Computed values

Task: estimate the DFT (PBEsol) result for a neutral vacancy on the vanadium sublattice in Pt2Mo-type VNi2 (27-atom supercell, Ni-rich conditions).
Answer: formation energy E_f 2.09 eV

Q: What does HSE06@PBE give for the (100) surface of GaAlAs2 in Pmn21 (6.1 Å film)?
A: The E_vac − E_CBM is 4.66 eV.

Task: estimate the SevenNet-0 (machine-learned potential) result for orthorhombic barium strontium bismuth antimonide Ba3SrBiSb in Imm2.
Answer: average volume per atom 43.7 Å³/atom

Q: What does DFT (PBEsol) give for tungsten-site hafnium in orthorhombic ordered W0.5Mo0.5GeSi in Amm2 (x_Hf = 16.7%)?
A: The density of electronic states g(E) within roughly 0.4 eV on either side of the Fermi level is 0.246 states/eV per atom.

Q: What does DFT (PBE) give for a (010)-oriented surface of orthorhombic yttrium scandium indium nitride YSc2In2N5 in Immm (slab thickness = 7.0 Å)?
A: The E_vac − E_CBM is 3.15 eV.

Task: estimate the MACE-MPA-0 (machine-learned potential) result for orthorhombic lanthanum cadmium silicide La2CdSi in Amm2.
Answer: Hill-averaged shear modulus G_H 21.62 GPa, Hill-averaged Young's modulus 55.88 GPa, ν_VRH 0.292, polycrystalline P-wave velocity 3.506 km/s, S-wave velocity of the polycrystalline material 1.899 km/s and Debye temperature (elastic) 205.4 K

Task: estimate the DFT (LDA) result for the (001) surface of lautite (CuAsS) in Pnma (8.1 Å film) (remark: doubtful: it includes the strain energy of another functional's geometry).
Answer: surface energy γ 1.31 J/m^2

When TiO2 (phase not stated) is measured, the electron affinity is 4.1 eV (from conduction band minimum versus vacuum).
Task: estimate the DFT (PBE) result for the (010) surface of TiO2-II in Pbcn (8.2 Å film).
Answer: E_vac − E_CBM 4.48 eV

Q: What does DFT (PBE) give for tetragonal ordered PtCuTe0.5S1.5 in I4/mmm?
A: The density of electronic states g(E) within roughly 0.4 eV on either side of the Fermi level is 0.532 states/eV per atom.

Q: What does PET-OMat-S (machine-learned potential) give for monoclinic ordered Sn0.5GeSi1.5N4 in Pm?
A: The enthalpy of formation is -0.51 eV atom⁻¹.

Q: What does HSE06@PBE give for a (010)-oriented surface of monoclinic ordered AlAs0.75Sb0.25 in Cm (slab thickness = 8.2 Å)?
A: The E_vac − E_CBM is 3.90 eV.

Experiment gives Sn (Fd-3m) a volume of 34.19 Å³/atom (diffraction).
Task: estimate the DFT (PBE) result for α-Sn.
Answer: average volume per atom 36.8 Å³/atom

Q: What does DFT (PBEsol) give for ThRu2B2 in Fddd?
A: The density of electronic states g(E) within roughly 0.4 eV on either side of the Fermi level is 0.361 states/eV per atom.

Experiment gives MoSi2 (I4/mmm) a work function of 4.73 eV.
Task: estimate the hybrid DFT (HSE06) result for a (0001)-oriented surface of C40 MoSi2 (slab thickness = 4.4 Å).
Answer: E_vac − E_F 4.19 eV

Task: estimate the r2SCAN+D3(BJ) result for a sheet of CdCl2 in R-3m (3 layers).
Answer: IP 8.36 eV

Task: estimate the DFT (PBEsol) result for the (11-20) surface of BaAgBi in P63/mmc (9.8 Å film).
Answer: E_vac − E_CBM 3.20 eV

Task: estimate the SevenNet-0+D3(BJ) (machine-learned potential) result for cubic yttrium zirconium oxide Y2Zr2O7 in Fd-3m.
Answer: average volume per atom 13.3 Å³/atom

Task: estimate the DFT (PBEsol) result for orthorhombic ordered Sc0.625Al0.25In0.125N in Cmm2.
Answer: D_calc 4.888 g/cm^3, average distance from each atom to its closest neighbor 2.157 angstrom, unit-cell parameter a 6.221 angstrom, unit-cell parameter b 8.885 angstrom, unit cell dimension c 6.214 angstrom and Al–neighbour distance averaged over the 6 closest atoms 2.160 angstrom

Task: estimate the r2SCAN+D3(BJ)-ATM result for monoclinic lithium aluminum gallium oxide Li3Al2GaO6 in C2/m.
Answer: hole effective mass m_h* harmonically averaged over directions 1.335 mₑ, Hill-averaged shear modulus G_H 107.6 GPa, Hill-averaged Young's modulus 262.1 GPa, ω_max(Γ) of the simulation cell 680.6 cm^-1, mixing energy relative to LiAlO2 and LiGaO2 in the R-3m structure 7.906 meV atom⁻¹ and ν_VRH 0.218

Task: estimate the MACE-MPA-0 (machine-learned potential) result for cadmium-site aluminum in rhombohedral CdSiCTe in R3m (1-in-7 replacement).
Answer: ΔE_sub -2.30 eV

Experiment gives SnS2 (P-3m1) an electron affinity of 4.2 eV.
Task: estimate the DFT (LDA) result for an isolated sheet of 4H-SnS2 (4 layers thick) (remark: doubtful).
Answer: E_vac − E_CBM 5.66 eV

Q: What does WC give for a neutral vacancy on the rhodium sublattice in tetragonal Al-Rh compound Al2Rh in P4/mmm (24-atom supercell, Al-rich conditions)?
A: The formation energy E_f is 0.73 eV.

Q: What does r2SCAN+D4 give for Li4NH in I41/a?
A: The calculated maximum gap around the Fermi energy is 2.475 eV and the calculated energy gap between occupied and unoccupied states is 2.475 eV.

Q: What does r2SCAN+D4 give for a (001)-oriented surface of rock-salt InN (slab thickness = 4.7 Å) (remark: doubtful: it includes the strain energy of another functional's geometry)?
A: The surface energy γ is 1.17 J/m^2.